DFT results

DFT (PBEsol) gives a BaSrTiSnO6(100) slab (I-4) (thickness t = 8.5 Å) an EA of 3.76 eV. DFT-LDA predicts that an YAgTe2(100) slab (P-42_1m) (thickness t = 13.8 Å) has an EA of 4.60 eV. DFT-LDA gives a 2D sheet of GaTe (R3m) (thickness of 3 layers) (remark: doubtful) an EA of 4.34 eV. Experimentally, BaO (Fm-3m) has an electron affinity of 1.3 eV. rev-vdW-DF2 predicts that a rock-salt BaO(001) slab (thickness t = 14.0 Å) has an EA of 1.48 eV. DFT (r2SCAN) predicts that a chalcopyrite ZnSnSb2(110) slab (thickness t = 4.5 Å) has an EA of 4.31 eV. vdW-DF2 gives a sheet of Si3H (with F for the outermost H) an EA of 5.73 eV. DFT (PBEsol) predicts that the (11-20) surface of RbYS2 (R-3m) (8.2 Å film) has an EA of 2.09 eV. DFT (PBE) predicts that a Zn2SeTe(11-20) slab (P3m1) (thickness t = 6.3 Å) has an EA of 3.60 eV. As measured, In2O3 (Ia-3) has an electron affinity of 4.45 eV. DFT (r2SCAN) gives the (010) surface of In2O3 (Pbcn) (11.0 Å film) an EA of 5.84 eV. WC predicts that a film, in (110) orientation, of HgSe (roughly 9 Å in thickness, outermost Se sites occupied by S) has an EA of 4.94 eV. Measurements on GaSb (zinc blende, F-43m) find an electron affinity of 4.06 eV. DFT-LDA predicts that a wurtzite GaSb(11-20) slab (thickness t = 8.6 Å) has an EA of 4.12 eV. HSE06@PBE predicts that an InGa5N6(10-10) slab (P31m) (thickness t = 4.9 Å) has an EA of 4.28 eV. When GeSe (Pnma) is measured, the electron affinity is 4.27 eV (ionisation energy less the band gap). rev-vdW-DF2 gives a 2D sheet of rhombohedral GeSe (thickness of 2 layers) (remark: doubtful) an EA of 4.77 eV. PBEsol+D3(BJ) predicts that a 2D sheet of Sn2S3Se (Cm) (thickness of 2 layers) (remark: doubtful) has an EA of 5.21 eV. r2SCAN+rVV10 gives a 2D sheet of 3R-MoSSe (thickness of 3 layers) (remark: doubtful) an EA of 5.83 eV. DFT (PBEsol) predicts that a Cs5ClBr4(100) slab (I4/m) (thickness t = 11.3 Å) has an EA of 1.36 eV.